formula; space group; system; theory; remark; result; experimental value
MnFe2Ni3; Pmma; uniaxial [001] strain of -0.75%; DFT (PBE); -; net magnetic moment μ 1.71 Bohr magnetons per atom; -
TaNbV2O10; Pm; -; HSE03; -; calculated minimum direct band gap 2.931 eV; -
rhombohedral cesium germanium tribromide; R3m; (0001) in-plane biaxial strain of -1%; PET-OMAD-S (machine-learned potential); -; "strain energy 0.655 meV atom⁻¹; average in-plane stress (σxx + σyy)/2 (tensile > 0) -0.325 GPa"; -
B4 zinc oxide; -; -; DFT (PBEsol); -; "unit-cell parameter a 3.232 Å; unit-cell parameter c 5.217 Å; density 5.727 g cm⁻³; average nearest-neighbor distance 1.970 Å"; a = 3.249 Å, density 5.61 g/cm³ (zincite)
beta-pyrochlore CsW2O6; -; (001) in-plane biaxial strain of +1%; MACE-MPA-0 (machine-learned potential); -; volume per atom 16.5 Å^3/atom; -
FeAlO3; R32; -; DFT (r2SCAN); -; calculated band gap Eg 1.92 eV; -
Mg6S2Se3Te; P3m1; -; DFT (PBEsol); -; volume per atom 26.0 Å^3/atom; -
SnGeBi4Te8; C2/m; -; MACE-MPA-0 (machine-learned potential); without LO-TO splitting; highest-frequency Γ mode without LO–TO splitting 131 cm⁻¹; -
hexagonal lutetia; -; -; LAK; -; volume per atom 12.7 Å^3/atom; Lu2O3 (I213): volume 14.02 Å³/atom (diffraction)
LiV6O15; Cm; -; PBE+U; -; heat of formation -2.33 eV/atom; -
CrCo3Tl2Se4; P-4m2; +1.2% [110]/[001] shear strain; rev-vdW-DF2; doubtful; "average nearest-neighbor distance 2.543 Å; minimum distance from Se to its nearest neighbors 2.340 Å; longest Se bond length in the first coordination shell 2.392 Å"; -
InGa3As4; Cm; -; DFT (PBEsol); -; "density 5.396 g cm⁻³; average nearest-neighbor distance 2.471 Å; unit-cell parameter a 15.13 Å; lattice parameter b 4.062 Å; unit-cell parameter c 7.047 Å; angle between the a and c axes of the conventional cell 117.6 deg"; -
LaScIn2O6; R32; -; DFT (PBEsol); without LO-TO splitting; highest-frequency Γ mode without LO–TO splitting 633 cm⁻¹; -
Al2NP; P-6m2; -; optB88-vdW; -; average electron effective mass 0.16 mₑ; -
MgZn4S4Se; R3m; +3% uniaxial strain along [0001]; MACE-MPA-0 (machine-learned potential); -; volume per atom 21.9 Å^3/atom; -
C54 titanium disilicide; Fddd; -; LAK; -; calculated band gap Eg 0.00 eV; band gap 0 eV (a metal, no gap)